DFT results

Calculations on Zr3GeO8 [P2/m] with SevenNet-l3i5 (machine-learned potential) yield a bulk modulus of 198 GPa.
With PBEsol, we obtain for CrB-type CaSi [Cmcm] a lattice parameter a of 4.473 Å, a b-axis lattice constant of 10.65 Å, a cell parameter along the c axis of 3.862 Å, a theoretical density of 2.461 g/cm3, a mean nearest-neighbour (NN) spacing of 2.739 Å and a shortest interatomic distance of 2.430 Å. In experiments on it, a = 4.59, b = 10.795, c = 3.91 Å (diffraction, on the paper's own axes) and the density is 2.32 g/cm³ (orthorhombic).
With BLYP, we obtain for the (1 1 0) CsCl-type RuAl surface (thickness t = 8.4 Å) (remark: doubtful: it includes the strain energy of another functional's geometry) a surface energy σ of 1.47 J/m^2.
Calculations on the (110) surface of orthorhombic tridymite (SiO2) [C2221] (13.2 Å film) with PBE+D3(BJ) yield an E_vac − E_CBM of 4.93 eV. In experiments on SiO2 (amorphous), the electron affinity is 0.9 eV (298 K).
With HSE06, we obtain for ordered In0.5Ga0.5Sb0.75P0.25 [R3m] a calculated energy gap of 0.00 eV.
Calculations on the (0 1 0) ordered Ba0.5Sr0.5Rh2Ge2 surface [C2/m] (thickness t = 6.3 Å) with PBEsol yield a workfunction of 3.67 eV.
Calculations on AlIn2ScO6 [R3] with MACE-MPA-0+D3(BJ) (machine-learned potential) yield a G_VRH of 81.11 GPa, a VRH-averaged elastic modulus E of 211.0 GPa, an elastic constant C11 of 313.7 GPa, an elastic constant C12 of 144.8 GPa, an elastic constant C13 of 109.1 GPa and an elastic constant C33 of 250.9 GPa.
With PBEsol, we obtain for In_Cd in ordered Cd0.5Hg0.5Te [R3m] (x_In = 14.3%) (remark: doubtful) a lattice parameter a of 4.623 Å and a cell parameter along the c axis of 22.58 Å.
Calculations on the (010) surface of Co2PAs [Pmn21] (5.2 Å film) with PBE (remark: doubtful: it includes the strain energy of another functional's geometry) yield a surface energy σ of 1.70 J/m^2.
Calculations on the (1 1 0) CuIrBeLi surface [F-43m] (thickness t = 5.9 Å) with PBE yield a calculated energy gap of 0.00 eV.
With PW91, we obtain for the (1 1 0) SnNiHf half-Heusler surface (thickness t = 10.8 Å) a workfunction of 4.00 eV.
With LDA, we obtain for a two-dimensional crystal of ordered WS1.5Se0.5 [Pm] (2L) a calculated energy gap of 1.12 eV.
With r²SCAN+rVV10, we obtain for V_W× in ordered W0.5Mo0.5Se1.5Te0.5 [P3m1] (24-atom host supercell, chemical potentials taken from the elemental phases) (remark: doubtful: it includes the strain energy of another functional's geometry) a formation energy E_f of 3.27 eV.
Calculations on a neutral La-on-Nb antisite (site 1 of 2) in LaYNb2O8 [C2] (24-atom cell) with WC yield a calculated width of the largest electronic gap close to EF of 3.439 eV and a calculated energy gap between occupied and unoccupied states of 0.000 eV.
Calculations on the (110) surface of rutile GeO2 [P42/mnm] (12.5 Å film) with PBE+D3(BJ) (remark: doubtful: it includes the strain energy of another functional's geometry) yield a surface energy σ of 1.26 J/m^2.
With PBEsol, we obtain for the (10-10) Fe2P-type Pt2Ge surface (thickness t = 5.9 Å) (remark: doubtful: it includes the strain energy of another functional's geometry) a surface energy σ of 1.64 J/m^2.
Calculations on the (11-20) Cd2PI surface [P3m1] (thickness t = 8.7 Å) with PBE yield an E_vac − E_CBM of 3.89 eV.
Calculations on CdPSe3 [R-3] with rVV10 yield a bulk modulus of 30 GPa.
Calculations on the (0 0 1) Cu2Ni surface [I4/mmm] (thickness t = 21.1 Å) with PW91 yield a workfunction of 4.48 eV.
With PBE+D3(BJ), we obtain for a two-dimensional crystal of BiI3 [P-31m] (2L) an E_vac − E_CBM of 3.99 eV.
Calculations on β-Li2SO4 with PBE+D3(BJ) yield a formation energy per atom of -1.86 eV atom⁻¹. In experiments on it, the formation enthalpy is -343.33 kcal/mol, or -2.1269 eV/atom (β).
With PBE, we obtain for N_i× in Ge3N4 [I-43d] (simulation box of 28 atoms) a total spin magnetic moment of the cell of 1 μ_B and a largest single-site spin moment (m_max) of 0.170 μ_B.
Calculations on a (100) thin film of FeCo (~8 Å thick, outermost Fe replaced by Mn) with PBE yield a magnetization M of 2.42 μ_B/atom.
With PBEsol, we obtain for the (11-20) TaP surface [P-6m2] (thickness t = 11.6 Å) a workfunction of 3.97 eV.
Calculations on the (10-10) Mo2W surface [P-3m1] (thickness t = 11.5 Å) with PBEsol yield a mean nearest-neighbour (NN) spacing of 2.611 Å, a slab thickness between the outermost nuclei of 9.924 Å and a shortest interatomic distance of 2.518 Å.
With PBE, we obtain for the (1 0 0) SnPb2SeTe2 surface [Imm2] (thickness t = 8.9 Å) (remark: doubtful: it includes the strain energy of another functional's geometry) a surface energy σ of 0.21 J/m^2.
With PW91, we obtain for the (1 0 0) W4Ti surface [C2/m] (thickness t = 12.8 Å) an electronic density of states near the Fermi level (within about 0.2 eV) of 0.710 states/eV per atom.
With PBEsol, we obtain for the (10-10) PdFe surface [P6_3/mmc] (thickness t = 6.9 Å) a surface energy σ of 1.84 J/m^2.
Calculations on the (0001) D019 Co3Mo surface (thickness t = 8.2 Å) with PBE yield an electronic density of states near the Fermi level (within about 0.2 eV) of 1.115 states/eV per atom, a spin polarization near the Fermi level of -35.44 % and a largest single-site spin moment (m_max) of 0.767 μ_B.
With PET-OMAD-S (machine-learned potential), we obtain for In2Ga2AlP5 [Cm] a bulk modulus of 73 GPa.
With HSE03, we obtain for GeSc2SeTe3 [Imm2] a calculated minimum direct band gap of 0.866 eV.
With HSE06@PBE, we obtain for the (0 0 1) clinoenstatite-type MgGeO3 surface (thickness t = 5.1 Å) an E_vac − E_CBM of 3.29 eV.